K2CdO2 (Pbcn): calculated and measured properties

Volume. Calculations give 19.29 Å³/atom with HSE06, 19.07 Å³/atom with r2SCAN, 18.79 Å³/atom with r2SCAN+D3(BJ)-ATM, 18.98 Å³/atom with r2SCANh, 18.8 Å³/atom with PBEsol, 18.7 Å³/atom with r2SCAN+rVV10, 20.06 Å³/atom with PET-OMat-S (machine-learned potential), 17.84 Å³/atom with LDA and 19.95 Å³/atom with PBE. Measurements give 19.20 Å³/atom (diffraction).